Calculations on nickel tin antimonide (NiSnSb) in F-43m with N12 yield a volume of 20.3 Å3/atom.

With hybrid DFT (HSE06), we obtain for Cd1 O6 S1 Ti1 in P312 a volume of 10.8 Å3/atom.

With DFT (PBEsol), we obtain for ordered Cd0.5Zn0.5S0.75Te0.25 in P3m1 a volume of 23.9 Å3/atom.

Calculations on ordered In0.25Ga0.75As in Pmm2 ((010) biaxial strain, ε = +0.5%) with DFT (PBEsol) yield a volume of 24.1 Å3/atom.

Calculations on titanium sulfide (TiS) in I41md with hybrid DFT (HSE06) yield a volume of 14.5 Å3/atom. Experimentally, TiS (R-3m) has a volume of 14.86 Å³/atom (diffraction).

With DFT (PBEsol), we obtain for RbYS2 in P63/mmc a volume of 26.4 Å3/atom. Measurements on RbYS2 (R-3m) find a volume of 26.95 Å³/atom (302 K, diffraction).

With PET-OMat-S (machine-learned potential), we obtain for strontium gallium germanide (Sr2Ga3Ge) in Pmm2 a volume of 25.9 Å3/atom.

With r2SCAN+SOC, we obtain for intermetallic Au2AgZn in P4/mmm (at 12 GPa) a volume of 15.2 Å3/atom.

Calculations on Sc3SiTe2 in C2/m with HISS yield a volume of 23.6 Å3/atom.

With r2SCAN+D3(BJ)-ATM, we obtain for ordered Cs0.5Rb0.5LiZnO2 in C222 (+1% uniaxial strain parallel to [001]) a volume of 14.5 Å3/atom.

Calculations on manganese silicide (MnSi2) in I4/mcm with hybrid DFT (HSE06) yield a volume of 12.1 Å3/atom.

With rSCAN, we obtain for intermetallic TiOs2Sn in Fm-3m a volume of 15.6 Å3/atom.

Calculations on intermetallic Rh3CuAl4 in P4/mmm with BEEF-vdW yield a volume of 13.6 Å3/atom.

With GAM, we obtain for ordered Cs0.5Na0.5InSi in P4mm a volume of 31.4 Å3/atom.

Calculations on ordered Mg0.5Zn0.5O in P-4m2 ((001) biaxial strain, ε = -1.5%) with PET-OMat-S (machine-learned potential) yield a volume of 12.2 Å3/atom.

Calculations on intermetallic Zr2Mo in Fmmm with OFR2 yield a volume of 19.9 Å3/atom.

Calculations on B1 Cl2 O3 Rb1 Zn2 in R32 with r2SCAN+D4 yield a volume of 21.5 Å3/atom.

With r2SCAN+D3(BJ), we obtain for Se1 Te2 in R3m a volume of 30.8 Å3/atom.

Calculations on mercury selenide (HgSe) in Pmmn with Stillinger-Weber (force field) yield a volume of 32.3 Å3/atom. When HgSe (F-43m) is measured, the volume is 28.07 Å³/atom (diffraction).

Calculations on cesium mercury bromide (Cs2HgBr) in Cmcm with DFT (r2SCAN) yield a volume of 51.1 Å3/atom.

Calculations on Ti2WMoS2Se6 in Pmm2 with HSE06+D3(BJ) yield a volume of 19.0 Å3/atom.

Calculations on intermetallic LuAu2In2 in I4/mmm with DFT (PBEsol) yield a volume of 21.8 Å3/atom.

Calculations on Cr8NiPd in Cmmm with MACE-MPA-0 (machine-learned potential) yield a volume of 12.1 Å3/atom.

Calculations on half-Heusler TiIrAs with DFT (LDA) yield a volume of 16.5 Å3/atom.